Compound & Space group & Method & Remark & Result & experiment \\
\hline
tetragonal MnPt & P4/mmm & OFR2 & in its own antiferromagnetic order & net spin moment 0.00 Bohr magnetons per atom & - \\
cubic TiCoSn & F-43m & RPBE & - & spin moment per Ti atom 0.30 Bohr magnetons; spin moment per Co atom 0.36 Bohr magnetons & - \\
orthorhombic BaEr2CuO5 & Pnma & HSEsol & 4f moments left out & spin moment per Cu atom 0.70 Bohr magnetons & - \\
CdSb & Pbca & rev-vdW-DF2 & - & shear modulus of a randomly oriented polycrystal 17.8 GPa; isotropic Young's modulus 46.9 GPa; ν (polycrystalline) 0.315; C11 60.7 GPa; C12 32.7 GPa; C13 27.7 GPa & - \\
orthorhombic NaBF4 & - & DFT-r2SCAN & - & E_f -3.18 eV per atom & formation enthalpy -1843.5 kJ/mol (298 K) \\
alamosite (PbSiO3) & - & DFT-HSE06 & - & calculated energy band gap 4.30 eV & - \\
rhombohedral CrBr3 & - & revPBE+D3 & D3 may have made this false; the highest of several in any direction & LO(Γ) frequency 303 1/cm & - \\
tetragonal ZrO2 & P42/nmc & revPBE & of the electrons alone, at long wavelengths & optical index n 2.33; optical anisotropy Δn 0.176 & ZrO2 (baddeleyite, P21/c): size of the birefringence 0.07 (greatest minus least index); ZrO2 (tetragonal, P42/nmc): refractive index 2.05 (film, visible region, approximate) \\
β-K2SO4-type Ba2SiO4 & - & revPBE & - & E_f -2.83 eV per atom & formation enthalpy -544.8 kcal/mol \\
hexagonal YMnO3 & P63cm & r2SCAN+D4 & - & spin moment per Mn atom 3.17 Bohr magnetons & ordered moment 3 μB (hexagonal ferroelectric, for Mn, neutron diffraction) \\
rock-salt BaS & - & HSEsol & - & E_f -2.34 eV per atom & formation enthalpy -464 kJ/mol (298 K) \\
monoclinic CsBi4Te6 & C2/m & DFT-r2SCAN & - & cell parameter a 52.559 Å; b 4.430 Å; c-axis lattice parameter 14.709 Å; ∠(a, c) 100.77 ° & a = 51.92, b = 4.402, c = 14.512 Å (single crystal, 293 K, single-crystal X-ray diffraction, on the paper's own axes) \\